crystal	space group	system	experimental value	theory	remark	theoretical direct band gap [eV]
strontium hydride (SrH₂)	Fm3̄m	-	-	GW (G0W0 from LDA)	-	4.767
InGaN₂ (indium gallium nitride)	P3m1	-0.5% [0001] uniaxial strain	In0.5Ga0.5N (alloy, wurtzite, P63mc): band gap = 1.75 eV (film, 295 K, optical absorption)	HSE06@PBE	-	1.309
Cd2Zn3S4Se	R3m	-	-	hybrid DFT (HSE06)	-	2.414
BaCaZr₂O₆ (barium calcium zirconium oxide)	Cmcm	-	-	HSE06@PBE	-	5.327
Ge2 Sb1 Sc1 Se5	-	2D slab	-	DFT (PBE)	-	0.767
lonsdaleite (C)	P63/mmc	+2% biaxial strain in the (0001) plane	unstrained C (diamond, Fd-3m): smallest direct gap = 7.5 eV (approximate)	GW (G0W0 from PBE)	-	6.349
Al1 In1 Na2 O12 Si4	C2	+2.4% (001) biaxial strain	-	PBE0@PBE	-	6.672
Al2 In1 N6 Sc2 Y1	C2	+1.6% strain along the [010] axis, no transverse cell relaxation	-	rSCAN	-	2.364
ZrHfO4	P-4m2	-	-	HSE06@PBE	-	6.402
gallium telluride (GaTe)	-	2D slab, biaxial in-plane strain ε = -2%	-	HSE06@PBE	-	2.869
B7 In1 N8	Cmm2	P = 4 GPa	-	rev-vdW-DF2	-	2.687
ScGe2SbTe5	P3m1	+1.2% biaxial strain in the (0001) plane	-	hybrid DFT (HSE06)	-	0.651
HfSnS₄ (hafnium tin sulfide)	Pc	-	-	PW91	-	0.704
LaYO3	P3m1	-	-	GW (G0W0 from PBE)	-	6.179
GeSi3O8	P2/m	-	-	GW (G0W0 from PBE)	-	6.358
In2GaAl4Sb7	Imm2	-	-	PW91	-	0.244
CdZnS2	R3m	on the lattice of CdZnSe2	-	HSE06@PBE	-	1.805
Ba2ZnAsBi	Ima2	+2.4% uniaxial strain along [100]	-	revPBE	-	0.356
GaFeO₃ (gallium iron oxide)	R3̄	-1.5% [11̄00] uniaxial strain	GaFeO3 (rhombohedral, R3c): band gap = 2.26 eV (film, nanostructure, UV-vis absorption)	DFT (PBEsol)	doubtful	0.747
GaYSb₂ (gallium yttrium antimonide)	P3m1	-	-	HSE06@PBE	-	0.591
S3 Se1 W2	P3m1	-	-	r²SCAN+rVV10	-	1.489
Mo1 Se1 Te1	-	2D slab	-	HSEsol	-	1.933
GeSiO4	P21	-	-	HSEsol	-	5.873
germanium (Ge)	-	P = 1.5 GPa	-	GW (G0W0 from PBE)	-	1.342